formula  symmetry  system  experiment  method  remark  result
SnPb$_{7}$Se$_{3}$Te$_{5}$  P1, No. 1  neutral Pb vacancy (V$_{\mathrm{Pb}}$) (site 6 of 7), 32-atom simulation cell  -  DFT-PBEsol  -  theoretical widest band gap in the vicinity of the Fermi level 0.348 eV; theoretical occupied-unoccupied gap 0.000 eV
RhInBr$_{6}$  C2, No. 5  sheet, thickness 1 layer  -  r2SCAN+D3(BJ)  -  formation enthalpy -0.94 eV/atom
RbAuI4O12  C2  Sn substituting for I (site 1 of 2), 1 in 8  undoped RbAuI4O12 (C2): band gap 2.5 eV  DFT-PBEsol  -  theoretical widest band gap in the vicinity of the Fermi level 0.990 eV; theoretical occupied-unoccupied gap 0.000 eV
CdSiP2  I-42d  Ga substituting for Cd, 25% Ga  undoped CdSiP2 (chalcopyrite, I-42d): band gap 2.21 eV  MVS  -  theoretical widest band gap in the vicinity of the Fermi level 1.259 eV; theoretical occupied-unoccupied gap 0.000 eV
TlFr$_{4}$Br$_{5}$  I4, No. 79  (1 0 0) surface plane, 11.3 Å thick  -  PET-MAD-S 1.6 (machine-learned potential)  -  surface formation energy 0.13 J m⁻²
Al$_{2}$InB$_{2}$As$_{5}$  Cm, No. 8  (0 1 0) surface plane, 5.6 Å thick  -  HISS  doubtful: it includes the strain energy of another functional's geometry  surface formation energy 0.82 J m⁻²
YGe  C2/c, No. 15  neutral antisite Ge on the Y sublattice (Ge$_{\mathrm{Y}}$), 32-atom supercell, Ge-rich conditions  -  DFT-HSE06  doubtful: it includes the strain energy of another functional's geometry  formation enthalpy 1.17 eV
SbAsTe$_{3}$  Pnma, No. 62  Cl dopant on a Te site (Cl$_{\mathrm{Te}}$) (next to 1 As and 2 Sb), substituted fraction x = 1/24  -  HSE06+D3(BJ)  doubtful: it includes the strain energy of another functional's geometry  energy of substitution -0.08 eV
BaLi$_{4}$As$_{2}$  R$\bar{3}$m, No. 166  Te dopant on an As site (Te$_{\mathrm{As}}$), substituted fraction x = 1/14  -  DFT-PBEsol  -  energy of substitution -0.38 eV
ZrSr$_{2}$O$_{4}$  Pbam, No. 55  (0 1 0) surface plane, 10.2 Å thick  -  DFT-PBEsol  -  surface formation energy 1.16 J m⁻²
Ga$_{3}$Zr$_{2}$Mg$_{3}$  Pmmm, No. 47  -  -  rSCAN  -  mean density of states in a window of roughly ±0.4 eV centred on E$_{F}$ 0.330 states/eV per atom
Ni15Sn4Sb  P4/mmm  Zn substituting for Ni (site 5 of 6), 6.67% Zn  -  DFT (LDA)  doubtful: the average over energy may be far from the value at the Fermi level itself, and can even change the other way  mean density of states in a window of roughly ±0.4 eV centred on E$_{F}$ 0.667 states/eV per atom
Ga$_{3}$CuSc$_{2}$  P3m1, No. 156  (11$\bar{2}$0) surface plane, 6.3 Å thick  -  DFT-PBEsol  -  mean density of states in a window of roughly ±0.2 eV centred on E$_{F}$ 0.851 states/eV per atom
D022 VPt3  I4/mmm  Sc substituting for Pt (site 2 of 2), 1 in 27  -  DFT-PBEsol  -  mean density of states in a window of roughly ±0.4 eV centred on E$_{F}$ 0.892 states/eV per atom; electron spin polarization in an energy window around E$_{F}$ 19.48 %; total spin moment per cell 4.422 μ_B; largest local spin magnetic moment μ$_{spin}$ 0.624 μ_B
NiPdPt$_{2}$Fe$_{2}$  Cm, No. 8  (0 1 0) surface plane, 5.7 Å thick  -  DFT-HSE06  doubtful: it includes the strain energy of another functional's geometry  surface formation energy 1.86 J m⁻²
Al$_{6}$NiCuTi$_{4}$  P$\bar{3}$m1, No. 164  -  -  DFT-PBEsol  -  Poisson's ratio (Hill) 0.207; longitudinal acoustic velocity (polycrystalline average) 7.575 km/s; transverse sound velocity v$_{t}$ of the polycrystalline aggregate 4.603 km/s; θ$_{D}$^el 617.9 K
HgMnRb$_{2}$Cl$_{6}$  R$\bar{3}$, No. 148  -  -  DFT-PBEsol  not the ground state  total magnetic moment per atom 0.50 Bohr magnetons per atom
ZnLaSi  I$\bar{4}$m2, No. 119  neutral Zn vacancy (V$_{\mathrm{Zn}}$), 30-atom simulation cell  -  r2SCAN+SOC  -  mean density of states in a window of roughly ±0.4 eV centred on E$_{F}$ 0.528 states/eV per atom
SC16 gallium monoarsenide  -  Ca dopant on a Ga site (Ca$_{\mathrm{Ga}}$), substituted fraction x = 1/16  -  DFT-HSE06  doubtful: it includes the strain energy of another functional's geometry  energy of substitution -0.29 eV
La3NPSb  P21/m  (110) surface, 11.5 Å film  -  SevenNet-l3i5 (machine-learned potential)  -  surface formation energy 0.75 J m⁻²
Mo$_{2}$V  I4/mmm, No. 139  -  -  DFT (LDA)  -  mean density of states in a window of roughly ±0.4 eV centred on E$_{F}$ 0.580 states/eV per atom
SnAlAu$_{2}$Ba  Cmme, No. 67  Ge dopant on a Sn site (Ge$_{\mathrm{Sn}}$), substituted fraction x = 1/6  -  DFT-HSE06  -  energy of substitution 0.48 eV
NbTiGe  P4/nmm, No. 129  Mg dopant on a Ti site (Mg$_{\mathrm{Ti}}$), substituted fraction x = 1/8  -  DFT-r2SCAN  -  mean density of states in a window of roughly ±0.4 eV centred on E$_{F}$ 0.669 states/eV per atom
Pd$_{3}$Rh$_{3}$ScY$_{5}$  Imm2, No. 44  -  -  DFT-r2SCAN  -  Y–neighbour distance averaged over the 8 closest atoms 2.980 angstrom
Rb2ThAg2Se4  C2/m  Sb substituting for Se (4-fold site), 12.5% Sb  -  DFT-r2SCAN  doubtful  total spin moment per cell 0.333 μ_B; largest local spin magnetic moment μ$_{spin}$ 0.095 μ_B
MgAg4Al2  R-3m  (0001) surface, 20.8 Å film  -  DFT-PBEsol  -  surface formation energy 0.81 J m⁻²
LiTl2GaF6  P-3m1  neutral F vacancy, 30-atom cell, from the pure elements  -  AM05  doubtful: it includes the strain energy of another functional's geometry  formation enthalpy 5.16 eV
Ba2ScBiO6  Fm-3m  -  -  MS1  -  theoretical widest band gap in the vicinity of the Fermi level 2.302 eV; theoretical occupied-unoccupied gap 2.302 eV
MnTiSb  P4/nmm, No. 129  (1 0 0) surface plane, 4.1 Å thick  -  PBEsol+DMFT  -  maximum long-time d-shell magnetic moment in the paramagnetic phase 0.686 μ_B; maximum equal-time d-shell moment 2.045 μ_B; mass enhancement m*/m 1.692
CrTiC  R3m, No. 160  -  -  r2SCAN+rVV10  -  mean density of states in a window of roughly ±0.4 eV centred on E$_{F}$ 0.818 states/eV per atom
Ag$_{2}$LiSbS$_{4}$  I$\bar{4}$, No. 82  -  -  DFT-r2SCAN  -  a-axis length 5.777 angstrom; unit cell dimension c 11.17 angstrom
δ-Al$_{3}$Pd$_{2}$  -  Cd dopant on a Pd site (Cd$_{\mathrm{Pd}}$), substituted fraction x = 1/18  -  DFT-HSE06  -  mean density of states in a window of roughly ±0.4 eV centred on E$_{F}$ 0.196 states/eV per atom